Computed values

## FePt, (110) film, about 8 Å thick
DFT (PBE) results
net magnetic moment: 1.69 μB/atom

## CsGeBrI₂ (space group Pmm2, no. 25), substitutional Se impurity at the I site (site 1 of 3), 25% Se
r2SCAN meta-GGA results
remark: doubtful
net spin moment of the cell: 0.200 μB
largest spin moment on one atom: 0.060 μB

## HfZrCN (space group R3m, no. 160)
SevenNet-0 (machine-learned potential) results
formation energy: -1.41 eV/atom

## 1T-TiSe2 (space group P-3m1), As substituting for Se, 12.5% As
vdW-DF-C09 results
density of states within about 0.4 eV of the Fermi level: 0.319 states/eV per atom

## MgZnO2 (space group C2/m)
HSE06@PBE results
calculated band gap: 3.80 eV
observed: Mg0.5Zn0.5O (alloy): band gap 4.5 eV (film, metastable solid solution)

## B20 PtAl (0 0 1), 4.9 Å film
r²SCAN+rVV10 results
density of states within about 0.2 eV of the Fermi level: 0.365 states/eV per atom

## α-quartz silica (0001) (space group P3₁21, no. 152), 10.9 Å film
AM05 results
electron affinity: 4.68 eV
observed: SiO2 (amorphous): electron affinity 0.9 eV (298 K)

## CoWP (space group Pnma, no. 62), substitutional Mn impurity at the Co site, 1 in 8
MACE-MPA-0 (machine-learned potential) results
substitution energy: -0.31 eV

## Mo3WS12 (space group P4)
rev-vdW-DF2 results
calculated band gap: 0.83 eV

## In₃PAsSb (space group P3m1, no. 156)
DFT (PBEsol) results
lowest optical phonon at the zone centre (negative if imaginary): 28.39 cm⁻¹

## nickel (Ni), Zn on a lattice site, 1 in 27
r2SCAN meta-GGA results
remark: doubtful
net spin moment of the cell: 17.18 μB

## ZrTi₃N₄ (0 1 0) (space group C2/m, no. 12), 7.6 Å film
DFT (PBEsol) results
mean distance to the nearest neighbour: 2.022 Å
distance between the film's outermost nuclei: 6.069 Å
shortest distance between two atoms: 1.933 Å

## chromium(III) telluride (Cr₂Te₃) (space group R3̄, no. 148)
DFT (PBEsol) results
bulk modulus: 50 GPa

## gallium phosphide (GaP), (1 1 0) surface plane, 3.8 Å film
PBE+D3 results
ionization energy: 5.55 eV
observed: ionisation energy 6.01 eV ((110) face)

## AgIn₃ (space group P6₃/mmc, no. 194), substitutional Mn impurity at the Ag site, 1 in 6
PET-OMat-S (machine-learned potential) results
substitution energy: 0.93 eV

## Ti2VCN2 (space group P3m1), (11-20) surface, 8.9 Å film
DFT-LDA results
remark: doubtful: it includes the strain energy of another functional's geometry
surface energy: 3.29 J/m2

## SnSi₃ (112̄0) (space group P3m1, no. 156), 6.0 Å film, hydrogen-capped
HSEsol results
calculated band gap: 2.66 eV

## zinc-blende GaAs (space group F-43m), neutral Li interstitial, 32-atom cell
r2SCAN meta-GGA results
largest shift of a host atom: 0.060 Å

## silicon (Si) (space group Ia3̄, no. 206), neutral vacancy, 32-atom cell, from the pure elements
r2SCAN meta-GGA results
remark: doubtful: it includes the strain energy of another functional's geometry
formation energy: 2.40 eV
observed: Si (Fd-3m): vacancy formation energy 3.85 eV (neutral vacancy)

## Sn₂SiGe₃ (space group P3m1, no. 156)
rev-vdW-DF2 results
density of states within about 0.4 eV of the Fermi level: 0.088 states/eV per atom

## Be₅O₄S (space group R3m, no. 160), neutral Be monovacancy (site 4 of 5), 40-atom cell
DFT-LDA results
remark: doubtful
net spin moment of the cell: 0.489 μB
largest spin moment on one atom: 0.104 μB

## TaNbO₅ (space group Pm, no. 6), substitutional P impurity at the O site (site 5 of 5), 1 in 20
HSE06@PBE results
calculated widest gap near the Fermi level: 1.855 eV
calculated gap between filled and empty levels: 1.855 eV
net spin moment of the cell: 1 μB
largest spin moment on one atom: 0.291 μB

## Ti₃GeO₈ (space group P2/m, no. 10), neutral O monovacancy (site 4 of 4), 48-atom cell
r2SCAN meta-GGA results
net spin moment of the cell: 0.000 μB
largest spin moment on one atom: 0.254 μB

## Ta₅NbN₆ (space group Cm, no. 8), neutral Ta monovacancy (site 4 of 4), 24-atom cell, from the pure elements
DFT-LDA results
remark: doubtful: it includes the strain energy of another functional's geometry
formation energy: 5.04 eV

## V₂RuFe (1 1 0) (space group P4/mmm, no. 123), 6.2 Å film
DFT (PBEsol) results
density of states within about 0.2 eV of the Fermi level: 1.071 states/eV per atom
spin polarisation near the Fermi level: 11.66 %

## AlIn₄GaSe₆, freestanding sheet
DFT (PBE) results
remark: doubtful: the cell and its end members may not have kept one structure
energy of mixing from In5GaSe6 and Al5GaSe6 as such sheets: -0.726 meV/atom

## TiMoSi2 (space group P-6m2), (010) surface, 8.8 Å film
DFT (PBEsol) results
work function: 3.74 eV

## In₄AsP₃ (space group P4̄3m, no. 215), neutral As monovacancy, 32-atom cell
r2SCAN meta-GGA results
remark: doubtful
net spin moment of the cell: 0.333 μB
largest spin moment on one atom: 0.015 μB

## AlSc₂N₃ (0 0 1) (space group I4/mmm, no. 139), 19.6 Å film
DFT (PBE) results
electron affinity: 2.95 eV

## Zn2SeTe (space group P3m1), neutral Se vacancy (site 1 of 3), 36-atom cell, from the pure elements
PET-OMat-S (machine-learned potential) results
formation energy: 3.12 eV

## TiTaNbC₃ (space group P3m1, no. 156)
DFT (PBE) results
density of states within about 0.4 eV of the Fermi level: 0.316 states/eV per atom

## WMo₃Te₈ (space group Pmm2, no. 25)
r2SCAN meta-GGA results
remark: doubtful: it includes the strain energy of another functional's geometry
formation energy: -0.27 eV/atom